PBE predicts that TaVNbWO$_{8}$ in Imm2, orthorhombic (remark: doubtful: it includes the strain energy of another functional's geometry) has a ΔH$_{mix}$ relative to Ta$_{2}$NbWO$_{8}$ (Imm2) and V$_{2}$NbWO$_{8}$ (Imm2) of -7.261 meV atom⁻¹.

PBE+D3(BJ) gives lithium tetraselenophosphate (Li$_{3}$PSe$_{4}$) in I$\bar{4}$2m, tetragonal a hole conductivity effective mass (directional harmonic mean) of 0.882 mₑ.

MACE-MPA-0 (machine-learned potential) gives CdHgSe$_{2}$ in P3m1, trigonal a formation energy of -0.43 eV per atom.

r2SCAN gives the (110) surface of rock-salt NaBr in Fm-3m (4.2 Å film) a conduction band minimum below the vacuum level of 1.82 eV. When NaBr (Fm-3m) is measured, the electron affinity is 0.4 eV (experimental parameter quoted from the review by Poole et al.).

PBE gives the point defect P$_{\mathrm{C}}$ (site 4 of 6) in SnSi$_{5}$C$_{6}$ in Cm, monoclinic (1 of 12 replaced) a lattice constant a of 16.74 Å, a length of lattice vector b of 3.243 Å, a c-axis length of 5.302 Å, an avg. dopant–NN distance (4 neighbors) of 2.251 Å and an atomic volume change ΔΩ/Ω$_{0}$ of 5.063 %.

PBE predicts that the point defect S$_{\mathrm{P}}$ in zincblende gallium phosphide (1 of 16 replaced) has a lattice constant a of 5.530 Å, an avg. dopant–NN distance (4 neighbors) of 2.478 Å and an atomic volume change ΔΩ/Ω$_{0}$ of 1.077 %.

PBEsol gives NaLi$_{3}$InVO$_{6}$ in P1, triclinic a volumetric mass density of 3.470 g/cc, an average nearest-neighbor distance of 1.857 Å, a lattice constant a of 4.990 Å, a length of lattice vector b of 5.716 Å, a c-axis length of 5.836 Å and an average distance between Li and its 4 nearest neighbours of 1.991 Å.

PBE+D3(BJ) gives the neutral point defect Li$_{\mathrm{i}}$ in WMoS$_{3}$Se in P3m1, trigonal (24-atom supercell, referenced to the pure elements) an energy of formation of -0.70 eV.